Computed values

Crystal & Space group & System & Functional & Remark & Highest zone-center phonon frequency [cm-1] & measured \\
\hline
Ag2CdSnSTe3 & Cm & -1% uniaxial strain along [010] & DFT-PBEsol & without LO-TO splitting & 288 & - \\
La2Ge2Se & R-3m & +2.25% shear strain between [0001] and [11-20] & DFT-HSE06 & without LO-TO splitting & 184 & - \\
Pd2CuZn6 & P-62m & - & DFT-PBEsol & without LO-TO splitting & 210 & - \\
TiMo2Mn & F-43m & - & DFT-r2SCAN & without LO-TO splitting & 292 & - \\
Li3PTeSe3 & Cm & +1.5% biaxial strain in the (100) plane & DFT-PBEsol & without LO-TO splitting & 416 & - \\
Ag2ZnSiTe4 & I-4 & - & PET-OMat-S (machine-learned potential) & without LO-TO splitting & 321 & - \\
ScInN2 & Pmmn & at 6 GPa & DFT-PBEsol & without LO-TO splitting & 589 & - \\
bromellite (beryllium monoxide) & - & -0.75% uniaxial strain along [0001] & DFT-PBEsol & without LO-TO splitting & 874 & unstrained BeO (bromellite, P63mc): highest zone-centre phonon = 1097 cm⁻¹ (Raman) \\
MgHg3S4 & P3m1 & - & DFT-r2SCAN & without LO-TO splitting & 347 & - \\
Sc3Te2Se & P-3m1 & -1.5% uniaxial strain along [0001] & MACE-MPA-0 (machine-learned potential) & without LO-TO splitting & 200 & - \\
MoRu2Ni & P-6m2 & - & HSEsol & without LO-TO splitting & 247 & - \\
SiGe & P6_3mc & +1% biaxial strain in the (10-10) plane & PET-MAD-S 1.6 (machine-learned potential) & without LO-TO splitting & 405 & Si0.5Ge0.5 (diamond-type random alloy, Fd-3m): highest zone-centre phonon = 490 cm⁻¹ (film, 300 K, Raman scattering) \\
Lu3Y2GaN6 & P-6m2 & on the lattice of Sc3Y2GaN6 & DFT-PBEsol & without LO-TO splitting & 814 & - \\
Ba3PbSn2O9 & P-3m1 & - & DFT-HSE06 & without LO-TO splitting & 753 & - \\
Al2Se2Te & I4_1md & at 4 GPa & DFT-PBEsol & without LO-TO splitting & 449 & - \\
Cu2TiAs2 & P-3m1 & - & DFT-PBEsol & without LO-TO splitting & 237 & - \\
Hf2TiCN2 & Imm2 & - & SevenNet-l3i5 (machine-learned potential) & without LO-TO splitting & 601 & - \\
Ti2Nb2C3N & Cmmm & - & DFT-PBEsol & without LO-TO splitting & 730 & - \\
Al4S4TeSe & Cm & - & r2SCAN+D3(BJ) & without LO-TO splitting & 492 & - \\
RuB & P-6m2 & +2.4% biaxial strain in the (11-20) plane & DFT-PBEsol & without LO-TO splitting & 520 & - \\
CaMgRh2N2 & Fmmm & - & SevenNet-l3i5 (machine-learned potential) & without LO-TO splitting & 868 & - \\
dimercury diiodide & I4/mmm & - & PBEsol+D3(BJ)-ATM & without LO-TO splitting & 204 & highest zone-centre phonon = 194 cm⁻¹ (Raman and infrared spectroscopy) \\
ZnZr3 & P-6m2 & - & DFT-HSE06 & without LO-TO splitting & 191 & - \\
digallium pentatelluride & I4/m & +2.4% uniaxial strain along [001] & DFT-r2SCAN & without LO-TO splitting & 228 & - \\
C54-titanium disilicide & - & -1.2% biaxial strain in the (001) plane & DFT-r2SCAN & without LO-TO splitting & 443 & - \\
MgSc2Pd3 & P4/mmm & +2.4% uniaxial strain along [110] & PET-OMat-S (machine-learned potential) & without LO-TO splitting & 272 & - \\
Zn2SSe & P-4m2 & - & MACE-MPA-0 (machine-learned potential) & without LO-TO splitting & 297 & - \\
MoPt2Zn & P4/mmm & on the lattice of MoRh2Zn & DFT-HSE06 & without LO-TO splitting & 261 & - \\
Mo3Al5 & Cmmm & - & DFT-PBEsol & without LO-TO splitting & 398 & - \\
Ta2TiAl9 & Fmmm & - & DFT-PBEsol & without LO-TO splitting & 382 & - \\
RhCu2 & P-3m1 & - & DFT-PBEsol & without LO-TO splitting & 252 & - \\
MgZn3S4 & P3m1 & - & DFT-PBEsol & without LO-TO splitting & 389 & - \\